| crystal | space group | case | lab value | functional | remark | result |
|---|---|---|---|---|---|---|
| orthorhombic Co2CaCO | Fmmm, orthorhombic | at 4 GPa | - | DFT (PBE) | - | atomic volume 14 Å3/atom |
| double perovskite WCaBa2O6 | Fm-3m, cubic | - | WCaBa2O6 (I4/m): optical gap 3.6 eV (at room temperature, from the onset of optical absorption) | DFT (PBEsol) | - | calculated lowest direct band-gap energy E_dir 2.846 eV |
| hexagonal W-Rh compound WRh3 | P63/mmc, hexagonal | - | volume 14.00 Å³/atom (diffraction) | DFT (PBEsol) | - | atomic volume 14 Å3/atom |
| orthorhombic Fe-Co-Ni compound Fe2CoNi | Cmmm, orthorhombic | - | - | DFT (PBE) | - | average DOS within approximately ±0.2 eV of the Fermi level 0.911 states/eV per atom; mean Fermi speed 2.898 10⁵ m/s; spin polarization around the Fermi energy -60.66 %; largest local spin magnetic moment μ_spin 2.611 μ_B |
| W4Se7S | - | two-dimensional structure | - | DFT (PBE) | doubtful | ionization potential 5.1 eV |
| tetragonal SnSiO4 | I-4, tetragonal | - | - | PBE+D3 | doubtful: it includes the strain energy of another functional's geometry | E_f -2.0 eV atom⁻¹ |
| Ga2Se2Te | - | two-dimensional structure | - | revPBE | - | average DOS within approximately ±0.2 eV of the Fermi level 0.255 states/eV per atom |
| cubic Pd-Fe compound Pd3Fe | Pm-3m, cubic | on the lattice of Ni3Fe | unstrained Pd3Fe (Cu3Au type, Pm-3m): saturation moment per atom 1.09 μB (0 K, ordered state) | r2SCAN meta-GGA | - | net spin moment 1.1 μB per atom |
| hexagonal WSSe | P-6m2, hexagonal | +1.5% biaxial strain in the (0001) plane | WSSe (P3m1): optical gap 1.9 eV (film, 1 layer, 0 K, photoluminescence) | GFN1-xTB (tight binding) | - | calculated Eg 1.0 eV |
| cubic PbTiO3 | Pm-3m | started as Pm-3m | - | PBE0 | - | calculated Eg 3.5 eV |
| γ-CuBr | F-43m | +3% biaxial strain in the (001) plane | - | r2SCAN meta-GGA | - | strain energy 3.648 meV/atom; average in-plane stress (σxx + σyy)/2 (tensile > 0) 0.861 GPa |
| rhombohedral CrTiCSi | R3m, rhombohedral | -1.5% uniaxial strain along [0001] | - | r2SCAN meta-GGA | - | calculated Eg 0.0 eV |
| hexagonal titanium molybdenum nitride (TiMoN2) | P63/mmc, hexagonal | - | - | DFT-LDA | - | atomic volume 9 Å3/atom |
| CoPt4Pd3Si8 | Pm | - | - | PET-OMat-S (machine-learned potential) | without LO-TO splitting | highest-frequency Γ mode without LO–TO splitting 404 cm⁻¹ |
| B2 MgAu | Pm-3m, cubic | - | - | DFT (PBEsol) | - | average DOS within approximately ±0.2 eV of the Fermi level 0.281 states/eV per atom; G_Hill 32.50 GPa; Young's modulus (Voigt–Reuss–Hill average) 87.38 GPa; single-crystal elastic constant C11 111.1 GPa; single-crystal elastic constant C12 84.79 GPa; single-crystal elastic constant C44 58.62 GPa |
| CsCuCl3 | P63/mmc | - | CsCuCl3 (P6122): volume 26.94 Å³/atom (diffraction) | DFT (PBEsol) | - | atomic volume 25 Å3/atom |
| cubic Si7Ge | P-43m, cubic | +2.4% biaxial strain in the (001) plane, other dimensions held | - | GFN1-xTB (tight binding) | - | calculated Eg 0.3 eV |
| L12 Cu3Au | - | at 12 GPa | Cu3Au (Pm-3m) at ambient pressure: band gap 0 eV (a metal, no gap) | DFT (PBE) | - | calculated Eg 0.0 eV |
| W2Te3S | - | two-dimensional structure | - | DFT (PBEsol) | - | E_f -0.3 eV atom⁻¹ |
| orthorhombic zirconium titanium oxide (ZrTiO4) | Pmma, orthorhombic | +1.5% uniaxial strain along [010], other dimensions held | - | rigid-ion Morse (force field) | - | strain energy 3.761 meV/atom; σ (uniaxial, tension positive) 6.030 GPa |
| tetragonal AlGa2SbAs2 | I-4m2, tetragonal | - | - | PBE+D4 | - | atomic volume 25 Å3/atom |
| Hf3Nb3C4 | P3m1 | - | - | DFT (PBEsol) | - | E_f -0.6 eV atom⁻¹ |
| rhombohedral molybdenum cobalt silicide (MoCoSi4) | R-3m, rhombohedral | at 1.5 GPa | - | r2SCAN meta-GGA | - | lattice constant a 3.615 Å; lattice parameter c 22.19 Å; density 5.300 g/cm^3; mean NN distance 2.298 Å; average Mo-site bond length (8 nearest neighbors) 2.613 Å |
| orthorhombic InCu2LaBa2O7 | Pmm2, orthorhombic | - | - | WC | doubtful: it includes the strain energy of another functional's geometry | E_f -2.0 eV atom⁻¹ |